First-principles data

At the GGA-PBEsol level, Hg2Zn2TeS3 (space group Cm) shows a shear modulus (Hill average) of 21.04 GPa, a Young's modulus (Hill average) of 56.50 GPa, a Poisson's ratio (Hill average) of 0.343, a longitudinal speed of sound in a polycrystal of 3.677 km/s, a transverse speed of sound in a polycrystal of 1.798 km/s and an elastic Debye temperature of 208.1 K.
According to GGA-PBEsol, Nb2VRh (space group P4/mmm, no. 123) (+4.5% (001) biaxial strain) has a lowest optical phonon at the zone centre (negative if imaginary) of 112.8 cm⁻¹.
In experiments on YNi2Si2 (I4/mmm), the volume is 14.97 Å³/atom (diffraction). According to GGA-PBEsol, YNi2Si2 (space group I4/mmm, no. 139) has a volume of 14.6 Å³ per atom.
Experimentally, SrO2 (I4/mmm) has a volume of 13.76 Å³/atom (diffraction). At the GGA-PBEsol level, strontium peroxide (SrO2) (space group Cmcm, no. 63) shows a volume of 17.1 Å³ per atom.
Measurements on unstrained GaSe (hexagonal layered (beta), P63/mmc) find a highest zone-centre phonon of 306.4 cm⁻¹ (single crystal, Raman scattering). At the rVV10 level, GaSe (space group P63/mmc) (on the lattice of GaS) (remark: without LO-TO splitting) shows a top optical phonon of 318 cm⁻¹.
At the GGA-PBEsol level, KAgF2 (space group R-3m, no. 166) shows an energy of formation of -1.78 eV per atom.
At the LDA (VWN) level, ordered W3Ge0.5Si0.5 (space group Pm-3, no. 200) shows a density of states within about 0.2 eV of the Fermi level of 0.451 states/eV per atom.
According to r²SCAN, Mg4TaO5 (space group I4/m) (remark: without LO-TO splitting) has a top optical phonon of 551 cm⁻¹.